Calculated properties

Al3Ga4P2As5 (space group Imm2) | HSEsol | calculated direct gap Eg,dir 1.986 eV
C4H5NO4S (space group P-1), biaxial ε∥ = -1%, (100) plane | HISS | calculated direct gap Eg,dir 5.460 eV
Be2Hg3SSe4 (space group I-4m2) | HSE06 | calculated direct gap Eg,dir 0.647 eV
lithium metastannate (space group Cmc2_1) | mBJ | calculated direct gap Eg,dir 3.950 eV
Mg2C (space group Fm-3m), -2.25% biaxial strain in the (001) plane | DD-r2SCANH | calculated direct gap Eg,dir 2.891 eV
strontium pyroantimonate (space group C2/m) | sX-LDA | calculated direct gap Eg,dir 4.221 eV
caustic potash (space group R3m) | HSE03 | calculated direct gap Eg,dir 5.043 eV
Bi2Sb2STe5 (space group R3m), +2% [11-20] uniaxial strain, lateral dimensions fixed | r2SCAN+D3(BJ) | calculated direct gap Eg,dir 0.519 eV
C4H6 (space group C2/m), biaxial ε∥ = -0.75%, (001) plane | HISS | calculated direct gap Eg,dir 6.848 eV
C2H6Cl2SSe (space group P2_1) | HSE06+D3 | calculated direct gap Eg,dir 4.015 eV
YMgNaI6 (space group P312), constrained to the NaMgBiI6 lattice | DD-r2SCANH | calculated direct gap Eg,dir 4.883 eV
RbCuSe (space group P63/mmc) | HSE06 | calculated direct gap Eg,dir 1.300 eV | median optical excitation energy 5.550 eV
SnKCs2OF5 (space group I4mm), -2.4% [110] uniaxial strain, lateral dimensions fixed | HSE06 | calculated direct gap Eg,dir 4.775 eV | energy difference ΔE with respect to the unstrained lattice 3.023 meV/atom | axial stress under uniaxial loading (tensile positive) -1.802 GPa
CdBa2N2 (space group I4/mmm) | HSE06@PBE | calculated direct gap Eg,dir 1.219 eV
Hf2CuBiN4 (space group Cmcm) | HSE06 | calculated direct gap Eg,dir 1.345 eV
Ga4Au3AgO8 (space group R-3m) | PBEsol (remark: doubtful: the gap is so narrow that the bands may be crossed or inverted) | calculated direct gap Eg,dir 0.135 eV
Ge2ZrF8 (space group C2/m) | HSE06 | calculated direct gap Eg,dir 5.683 eV
bismuth orthoniobate (space group I4_1/a), constrained to the BiVO4 lattice | HSE06 | calculated direct gap Eg,dir 4.146 eV | directionally averaged hole effective mass (harmonic mean) 1.268 m_0 [observed: BiNbO4 (P-1): optical gap 3.36 eV (at an unstated temperature, by diffuse reflectance, on a polycrystal)]
scandium sesquitelluride (space group R-3c) | HSE06 | calculated direct gap Eg,dir 1.177 eV
carborundum (space group P3m1) | mBJ | calculated direct gap Eg,dir 3.876 eV [observed: SiC (cubic, F-43m): smallest direct gap 6.0 eV (300 K)]
LiNbO3-type MgTiO3 (space group R3c), +1.5% uniaxial strain along [1-100] | r2SCAN+rVV10 | calculated direct gap Eg,dir 4.100 eV [observed: unstrained MgTiO3 (geikielite, R-3): band gap 3.7 eV]
Ga8TeSe4S3 (space group P3m1), biaxial ε∥ = -0.8%, (0001) plane | HSE06+D3 | calculated direct gap Eg,dir 1.103 eV
CsNa2AsO4 (space group I-42m) | PBEsol | calculated direct gap Eg,dir 3.361 eV
HgZnSSe (space group P63mc) | TASK | calculated direct gap Eg,dir 1.345 eV
bismuthinite (bismuth trisulfide), +3% biaxial strain parallel to (100), zero out-of-plane strain | CAM-B3LYP | calculated direct gap Eg,dir 4.652 eV [observed: Bi2S3 (Pnma): smallest direct gap 1.7 eV (electrodeposited film)]
Pb3MgS4 (space group C2/m), biaxial ε∥ = -1%, (001) plane | HSE06 | calculated direct gap Eg,dir 1.911 eV | directionally averaged hole effective mass (harmonic mean) 0.229 m_0 | energy difference ΔE with respect to the unstrained lattice 1.706 meV/atom | direction-averaged in-plane stress σip (positive for tension) -1.071 GPa
NaHSe (space group P4/nmm) | LC-ωPBE | calculated direct gap Eg,dir 8.475 eV | median optical excitation energy 12.69 eV
InGaAl5As7 (space group R3m), on the lattice of InGaAl5P7 | HSE06 | calculated direct gap Eg,dir 1.963 eV | modulus of rigidity (Hill average) 41.27 GPa | Young's modulus E in the Hill approximation 110.3 GPa | C11 177.2 GPa | C12 84.41 GPa | C13 74.66 GPa
HgCu2SiSSe3 (space group Cm) | evGW@r2SCAN | calculated direct gap Eg,dir 0.565 eV
alpha-CF4 (space group C2/c), at 4 GPa | HSE06+D3 | calculated direct gap Eg,dir 12.65 eV
B4NP2As (space group Pmm2) | HSEsol | calculated direct gap Eg,dir 0.282 eV
ZnBeSeTe (space group Pmm2), biaxial ε∥ = -1%, (010) plane | r2SCAN+D3(BJ) | calculated direct gap Eg,dir 1.836 eV